Computed values

Q: What does r2SCAN give for Nb10CoRh (No. 12)?
A: The atomic volume is 17 Å³ per atom.

Q: What does PBEsol give for Ge5Si3 (Pm) (remark: without LO-TO splitting)?
A: The ω_max(Γ) is 401 cm-1.

Q: What does r²SCANh give for Cs2AlH5 (No. 123)?
A: The calculated band gap is 3.2 eV.

Task: estimate the optB88-vdW result for barium iron tantalate (Ba2FeTaO6) (No. 225) (on the lattice of Ba2AlTaO6).
Answer: density of states within about 0.2 eV of the Fermi energy 0.203 states/eV per atom, near-E_F spin polarization 8.17 % and maximum site-projected spin moment 3.886 μB

Q: What does HSE06 give for LaZr2Zn (No. 123)?
A: The density of states within about 0.2 eV of the Fermi energy is 0.559 states/eV per atom and the average v_F is 3.575 10⁵ m/s.

Task: estimate the PBEsol result for titanium monoselenide (TiSe) (No. 194).
Answer: lattice parameter a 3.357 angstrom, unit-cell parameter c 6.755 angstrom, density 6.388 g/cm³ and avg. NN distance r_NN 2.571 angstrom
When TiSe (P63/mmc) is measured, a = 3.572, c = 6.205 Å (NiAs type, 298 K).

Task: estimate the LDA result for ordered TiMoS2.5Se1.5 (No. 156) (+2.25% shear strain between [11-20] and [1-100]).
Answer: density of states within about 0.4 eV of the Fermi energy 0.296 states/eV per atom, energy relative to the unstrained structure 1.640 meV atom⁻¹ and shearing stress (τ) 1.250 GPa

Q: What does PET-OMAD-S+D3(BJ) (machine-learned potential) give for 3R-MoSe2 (R3m) (+1.5% uniaxial strain along [11-20], other dimensions held) (remark: without LO-TO splitting)?
A: The ω_max(Γ) is 351 cm-1.
In experiments on MoSe2 (2H, P63/mmc), the highest zone-centre phonon is 353 cm⁻¹ (few layers, film, 2 layers, 300 K, confocal Raman).

Task: estimate the r2SCAN result for CdY3N (No. 221).
Answer: wavenumber of the lowest-lying optical phonon at the Brillouin zone centre (negative if imaginary) 100.3 cm-1

Q: What does PBEsol give for TiSnGe2O8 (No. 44) (remark: doubtful: two programs disagree under PBEsol)?
A: The average κ_L at room temperature is 10.20 W m⁻¹ K⁻¹ and the Tr(κ_L)/3 at room temperature with zero isotopic mass variance is 10.36 W m⁻¹ K⁻¹.

Q: What does SevenNet-l3i5 (machine-learned potential) give for CaRu2SiGe (No. 107)?
A: The atomic volume is 18 Å³ per atom.

Q: What does r²SCAN+D3(BJ) give for ZrS2 (P63mc) (-3% biaxial strain in the (0001) plane)?
A: The atomic volume is 22 Å³ per atom.